cadmium tantalum nitride (Cd2TaN3) (C2/m), uniaxial strain ε = +2.4% along [100]
functional: DFT-LDA
theoretical direct gap Eg,dir: 1.160 eV

NaSrHfNbO6 (F-43m)
functional: GGA-PBEsol
theoretical direct gap Eg,dir: 2.486 eV

Pb4H6Cl10Si4 (P-1)
functional: r2SCAN+D3(BJ)
theoretical direct gap Eg,dir: 2.511 eV

Ti2N2S (Cmc21), -1% uniaxial strain along [001]
functional: GGA-PBEsol
theoretical direct gap Eg,dir: 1.364 eV

mercury chromite (HgCr2O4) (I4_1/amd), (100) biaxial strain, ε = -2%
functional: HSE
theoretical direct gap Eg,dir: 3.197 eV
largest single-site spin moment (m_max): 2.464 μ_B
E(ε) − E(0): 7.932 meV per atom
average in-plane normal stress (+ tensile, − compressive): -5.455 GPa
lab value: HgCr2O4 (Fd-3m): ordered moment = 1.74 μB (for Cr, assuming a single magnetic phase, at a low temperature, by neutron diffraction, on a polycrystal)

Sr3Zn3SeTeS4 (C2)
functional: DSH
theoretical direct gap Eg,dir: 2.418 eV

rock-salt barium sulfide (Fm-3m)
functional: DFT-LDA
theoretical direct gap Eg,dir: 1.984 eV
lab value: smallest direct gap = 3.94 eV (NaCl structure, 2 K, at X)

Mg4SSeTe2 (P-4m2)
functional: HSE
theoretical direct gap Eg,dir: 2.718 eV